Computed values

compound  symmetry  case  theory  remark  result  measured
h-magnesium oxide  P6<sub>3</sub>/mmc, no. 194  -0.75% equibiaxial strain in (11-20)  MACE-MPA-0 (machine-learned potential)  -  V/N 11.2 Å^3/atom  unstrained MgO (Fm-3m): volume = 9.34 Å³/atom (300 K, diffraction)
Hf2N2S  P-3m1  at 8 GPa  r2SCAN  -  lattice constant a 3.528 Å; unit-cell parameter c 6.292 Å; mass per unit volume 10.21 g/cm^3; mean distance to the closest neighbouring atom 2.218 Å; minimum first-shell coordination distance d<sub>min</sub> of S 2.752 Å; maximum first-shell S–neighbour separation r<sub>max</sub> 3.068 Å  -
LaNbGe  P4/nmm, no. 129  -  r2SCAN+SOC  -  mean density of states in a window of roughly ±0.2 eV centred on E<sub>F</sub> 0.731 states/eV per atom  -
Ga4Al2As3P3  P3m1  -  PBEsol  doubtful  ε<sub>∞</sub> (isotropic average) 10.60; orientation-averaged phonon thermal conductivity at 300 K 33.18 W/mK; lattice thermal conductivity κ<sub>⊥</sub> (normal to c) at 300 K 38.85 W/mK; lattice thermal conductivity κ<sub>L</sub> along c at 300 K 21.84 W/mK; directionally averaged lattice thermal conductivity at 300 K without isotope scattering 33.89 W/mK; mean long-wavelength refractive index 3.256  -
MnAl  Pm-3m  -1.6% biaxial strain in the (110) plane  r2SCAN  -  V/N 13.6 Å^3/atom  -
PdPtAgGa  I4/mmm, no. 139  -  SevenNet-l3i5 (machine-learned potential)  -  V/N 15.9 Å^3/atom  -
Cu<sub>2</sub>ZnSiSe<sub>2</sub>Te<sub>2</sub>  Fmm2, no. 42  -  HISS  -  calculated E<sub>g</sub> (direct) 1.420 eV; hole effective mass (harmonic mean over directions) 0.315 m0  -
K<sub>2</sub>MnCl<sub>4</sub>Br<sub>2</sub>  I4/mmm, no. 139  +2.4% equibiaxial strain in (001)  LDA  -  frequency of the lowest Γ-point optical mode (negative values denote imaginary frequencies) -26.43 cm⁻¹  -
Li<sub>5</sub>InO<sub>4</sub>  C2/m, no. 12  -  v2-sregTM  -  calculated band-gap energy 1.93 eV  -
delafossite AgAlO2  R-3m  at 6 GPa  r2SCAN  -  second-order elastic constant C<sub>33</sub> 572.7 GPa; second-order elastic constant C<sub>44</sub> 11.77 GPa; ν<sub>VRH</sub> 0.360  -
ZrTa<sub>2</sub>C  Cmmm, no. 65  +2% equibiaxial strain in (001)  HSE06  -  frequency of the lowest Γ-point optical mode (negative values denote imaginary frequencies) 120.3 cm⁻¹  -
Zr<sub>2</sub>Al  I4/mcm, no. 140  -  r2SCAN  -  mean density of states in a window of roughly ±0.2 eV centred on E<sub>F</sub> 1.043 states/eV per atom  -